DFT (LDA) run on TaNbCSe2, sheet, two layers, turned 180°, Se over C finished: density of states within about 0.2 eV of the Fermi level = 0.230 states/eV per atom
OFR2 run on Ba1 Ca1 O4 [Cmmm], superlattice with a 1 + 1 repeat finished: formation energy = -1.93 eV per atom
DFT-PBEsol run on HfCoPdIn [P4/nmm] finished: magnetic moment = 0.18 μB per atom
DFT-PBEsol run on Fe8 Hf1 Ti1 Zn2 [P-4m2], superlattice with a 2 + 2 repeat (remark: doubtful) finished: density = 9.103 g/cm³, mean distance to the nearest neighbour = 2.455 Å, lattice constant a = 4.698 Å, lattice constant c = 13.29 Å, mean distance from Ti to its 16 nearest neighbours = 2.771 Å, mean distance from Hf to its 16 nearest neighbours = 2.802 Å
LAK run on PbZrO3 (lead zirconate) [Amm2] (remark: doubtful: it includes the strain energy of another functional's geometry) finished: formation energy = -2.83 eV per atom
DFT-PBEsol run on BiTeSe [C2/m] finished: computed band gap = 0.00 eV
WC run on Pd1 Pt1 Se4 [P21/c], superlattice with a 1 + 1 repeat (remark: doubtful: it includes the strain energy of another functional's geometry) finished: formation energy = -0.26 eV per atom
LDA (VWN) run on SrCaF4 [P4/mmm], 3 + 3 superlattice finished: computed band gap = 6.57 eV
DFT-r2SCAN run on Pd2Pt2SiGe [P3m1], 1 + 1 superlattice finished: density = 12.49 g/cm³, mean distance to the nearest neighbour = 2.471 Å, lattice constant a = 4.030 Å, lattice constant c = 6.648 Å, mean distance from Ge to its 7 nearest neighbours = 2.514 Å, mean distance from Si to its 7 nearest neighbours = 2.462 Å
rVV10 run on Nb1 S4 Ta1 [P-3m1], superlattice with a 1 + 1 repeat finished: elastic constant C33 = 53.82 GPa, elastic constant C44 = 14.38 GPa, Poisson's ratio (Hill average) = 0.236
DFT-HSE06 run on C4 Fe2 La1 Y1 [P1], superlattice with a 1 + 1 repeat finished: magnetic moment = 0.40 μB per atom
MS2 run on CaCdO2 [P4/mmm], 3 + 3 superlattice finished: computed band gap = 1.02 eV; vs experimental value: Cd0.5Ca0.5O (alloy, Fm-3m): optical gap 2.83 eV
DFT-PBEsol run on NbMo3 [P4/mmm] finished: formation energy = -0.09 eV per atom
DFT-r2SCAN run on Pb2 Sr1 [P-3m1] finished: volume = 35.1 Å³ per atom
DFT-r2SCAN run on Ni1 Rh1 Ta2 [Pmm2], superlattice with a 1 + 1 repeat finished: computed band gap = 0.00 eV
DFT-r2SCAN run on Mg1 N3 Sb1 Zn1 [Cm], superlattice with a 2 + 2 repeat finished: electron effective mass = 0.15 electron masses